First-principles data

| Crystal | Symmetry | Method | Remark | Result | experiment |
|---|---|---|---|---|---|
| CsK2NpCl6 | P21/c | r2SCAN+U | - | mean Bader charge (Cs) 0.88 e; mean Bader charge (K) 0.88 e; mean Bader charge (Np) 2.11 e; mean Bader charge (Cl) -0.79 e | - |
| NiCo2Te4 | Fd-3m | r²SCAN | metallic, and in good metals electrons carry most of the heat | bulk over shear modulus 2.09; longitudinal sound speed 4.39 km/s; transverse sound speed 2.37 km/s; mean sound speed 2.65 km/s; Debye temperature 286 K; minimum lattice thermal conductivity 0.67 W/(m K) | - |
| Ba3PbCl4F4 | P4mm | r2SCAN shifted to the HSE06 gap+SOC | - | refractive index at long wavelengths 1.80; electronic permittivity 3.24; refractive index at 589 nm 1.83; birefringence at long wavelengths 0.023; birefringence at 589 nm 0.026; Abbe number 33 | - |
| NbPtCu | P-6m2 | r²SCAN | - | nearest neighbours (Pt–Cu) 2.51 Å; nearest neighbours (Nb–Nb) 2.72 Å | - |
| Mo2Rh3Ir3 | Amm2 | r²SCAN | - | volume 14.2 Å³/atom | - |
| ε-zirconium dihydride | I4/mmm | r²SCAN | - | bulk modulus 138 GPa | bulk modulus = 119 GPa (body-centred tetragonal, powder, synchrotron X-ray diffraction in diamond anvil cell) |
| BaNi8P4 | I4/m | r²SCAN | - | resistivity times mean free path along worst axis 18.5 ×10⁻¹⁶ Ω m² | - |
| Cs2TiS3 | Cmcm | r2SCAN+rVV10 shifted to the HSE06 gap | - | computed onset above band gap 0.00 eV; onset of direct absorption at 10 per μm 2.30 eV; direct absorption at 589 nm 0.00 per μm; efficiency of an ideal solar cell 0.5 μm thick by direct absorption 17.9 % | - |
| TaW2 | C2/m | r²SCAN | - | resistivity times mean free path along worst axis 13.4 ×10⁻¹⁶ Ω m² | - |
| Fr3Ag3Bi2 | R-3m | r2SCAN+rVV10 | - | hole mass (in the ab plane) 0.67 m_e; hole mass (along c) 0.83 m_e | - |
| HfZr2IrAu2Al3 | Amm2 | r²SCAN | - | reflectance (450 nm) 47 %; reflectance (550 nm) 49 %; reflectance (633 nm) 49 %; reflectance (650 nm) 49 % | - |
| La10NiSi5 | Fmm2 | r²SCAN | - | states at the Fermi level 0.65 per eV per atom | - |
| YAgZn2 | Fm-3m | r²SCAN | - | reflectance (450 nm) 39 %; reflectance (550 nm) 45 %; reflectance (633 nm) 61 %; reflectance (650 nm) 60 % | - |
| Ca2Al2Ge3 | C2/m | r²SCAN | - | volume 22.7 Å³/atom | - |
| Ba2Ca(BO3)2 | C2/m | r²SCAN | - | mean electron mass 0.83 m_e | - |
| Nd2Cu(SO4)2(TeO3)2 | P-1 | r2SCAN+U | - | mean spins with what they induce (Cu) 1 μB | - |
| LaNiZn11 | C2/m | r²SCAN | - | electrons per atom (filled shells, La 5d) 3.5; band centre from the Fermi level (filled shells, La 5d) -2.15 eV; electrons per atom (filled shells, La 4f) 0.2; band centre from the Fermi level (filled shells, La 4f) -1.88 eV; electrons per atom (filled shells, Ni 3d) 9.1; band centre from the Fermi level (filled shells, Ni 3d) -1.72 eV | - |
| MgNbIr2 | P4/mmm | r²SCAN | - | states at the Fermi level 0.68 per eV per atom | - |
| Y4Ru3Au | P4/mmm | r²SCAN | - | computed band gap 0.00 eV | - |
| Cs3SrPu2Cl9 | P-3m1 | r2SCAN+rVV10 | - | volume 35.1 Å³/atom | - |
| V12Sn3Si | Pmmm | r²SCAN | - | field gradient Vzz (Si) -1.79 ×10²¹ V/m²; field gradient's asymmetry (Si) 0.32 | - |
| NaBaAgGeS4 | I-4 | r²SCAN | - | electrons per atom (filled shells, Ag 4d) 9.8; band centre from the valence band top (filled shells, Ag 4d) -3.32 eV; electrons per atom (filled shells, Ba 5p) 6.0; band centre from the valence band top (filled shells, Ba 5p) -12.95 eV; electrons per atom (filled shells, Ge 4s) 1.2; band centre from the valence band top (filled shells, Ge 4s) -10.50 eV | - |
| Cs4(HSeO4)(HSO4)3 | P1 | HSE | - | computed least direct gap 6.31 eV; computed band gap with spin-orbit coupling 6.31 eV | - |
| silver(I) nitrate (AgNO3) | R-3c | r²SCAN | - | field gradient Vzz (Ag) -1.11 ×10²¹ V/m²; field gradient's asymmetry (Ag) 0.00; field gradient Vzz (N) -1.47 ×10²¹ V/m²; field gradient's asymmetry (N) 0.00; quadrupole coupling size (N) 0.724 MHz; highest NQR line (N) 0.543 MHz | - |
| NaCuInBr6 | C2 | r2SCAN+rVV10 | - | energy above hull 44 meV/atom; cohesive energy 2.81 eV/atom; density 4.52 g/cm³ | - |
| Y2Ir3Pd2B4 | Fmmm | r²SCAN | - | plasma frequency 3.02 eV; rms Fermi velocity 3.38 ×10⁵ m/s; resistivity times mean free path 20.0 ×10⁻¹⁶ Ω m²; lowest plasma frequency 2.68 eV; highest plasma frequency 3.30 eV; resistivity times mean free path along best axis 16.7 ×10⁻¹⁶ Ω m² | - |
| LaNiZn3 | Cmcm | r²SCAN | - | states at the Fermi level 0.56 per eV per atom | - |
| MnPd8Ge2 | Cm | r²SCAN | - | electrons per atom (filled shells, Mn 3d) 5.4; band centre from the Fermi level (filled shells, Mn 3d) -3.10 eV; electrons per atom (filled shells, Pd 4d) 9.4; band centre from the Fermi level (filled shells, Pd 4d) -2.89 eV; electrons per atom (filled shells, Ge 4s) 1.4; band centre from the Fermi level (filled shells, Ge 4s) -9.42 eV | - |
| SrMoF7 | P21 | r2SCAN+U shifted to the HSE06 gap | - | refractive index at 589 nm (along b) 1.70; refractive index at 589 nm (nearly perpendicular to the bc plane) 1.70; refractive index at 589 nm (at 9° from c) 1.73 | - |
| Y5RuSb2 | Pnma | r2SCAN+rVV10 | - | energy of formation -0.89 eV/atom | - |
| Hf2MoZn | P4/mmm | r²SCAN | - | volume 17.9 Å³/atom | - |
| Y6CuAg5 | Immm | r²SCAN | - | reflectance (450 nm) 35 %; reflectance (550 nm) 39 %; reflectance (633 nm) 50 %; reflectance (650 nm) 54 % | - |